Calculated properties

Q: What does r²SCAN give for alpha-NbO2 in I41/a (on the r2SCAN+D4 structure)?
A: The optical dielectric constant is 9.83.
Experiment gives it an electronic permittivity of 7.2 (low-temperature phase (distorted rutile), in the basal plane, 298 K, IR reflectance oscillator fit).

Task: estimate the PBE result for InTbO<sub>3</sub> in P6<sub>3</sub>cm.
Answer: volume per atom 15 Å3/atom
Measurements on it find a volume of 14.14 Å³/atom (273 K, diffraction).

Q: What does vdW-DF3-opt2 give for Ba2Cu3O4Cl2 in I4/mmm?
A: The longitudinal velocity of sound is 4.21 km s⁻¹, the transverse sound velocity is 2.19 km s⁻¹ and the Θ<sub>D</sub> is 254 K.

Q: What does r²SCAN+D4 give for ThCr2Si2-type BaPd2As2 in I4/mmm?
A: The a is 4.493 angstrom and the unit-cell edge length c is 10.413 angstrom.
When it is measured, a = 4.486, c = 10.315 Å (high-temperature form, ThCr2Si2 type).

Task: estimate the r²SCAN, corrected for spin-orbit coupling result for C15 Mo<sub>2</sub>Hf.
Answer: E<sub>f</sub> -0.2 eV/atom
In the lab, it shows a formation enthalpy of -19.2 kJ/mol (powder, high-temperature direct synthesis calorimetry).

Q: What does MS2 give for L21 InTiPd<sub>2</sub>?
A: The a is 6.374 angstrom.
When it is measured, a = 6.365 Å.

Task: estimate the PBE0 result for rock-salt NaBr in Fm-3m.
Answer: Θ<sub>D</sub> 216 K
In experiments on it, the Debye temperature is 225 K (rocksalt, calorimetric, low-temperature limit).

Q: What does HSE06 give for MnBaO<sub>3</sub> in P6<sub>3</sub>mc?
A: The volume per atom is 14 Å3/atom.
As measured, MnBaO3 (P63/mmc) has a volume of 13.03 Å³/atom (diffraction).

Task: estimate the rev-vdW-DF2 result for fluorite CaF<sub>2</sub>.
Answer: longitudinal velocity of sound 6.59 km s⁻¹, transverse sound velocity 3.59 km s⁻¹ and Θ<sub>D</sub> 496 K
As measured, it has a longitudinal speed of sound of 6.674 km/s (fluorite, 295.5 K, Hill average of single-crystal constants, pulse ultrasonic), a transverse speed of sound of 3.664 km/s (fluorite, 298 K, Hill average of single-crystal constants, pulse ultrasonic) and a Debye temperature of 470 K (calorimetric, Debye fit near T = 0.3 theta).

Q: What does PBEsol give for TmIn3 in Pm-3m?
A: The E<sub>f</sub> is -0.4 eV/atom.

Task: estimate the RPBE result for Fe<sub>3</sub>P in I-4.
Answer: spin magnetic moment of Fe 2.35 μ_B
Experimentally, it has an ordered moment of 1.83 μB (for Fe, neutron diffraction).

Q: What does AM05 give for SnMgSrSe<sub>4</sub> in Fdd2?
A: The a is 21.768 angstrom, the cell length b is 22.066 angstrom and the unit-cell edge length c is 13.396 angstrom.
When it is measured, a = 21.76, b = 21.858, c = 13.406 Å (293 K, diffraction, on the paper's own axes).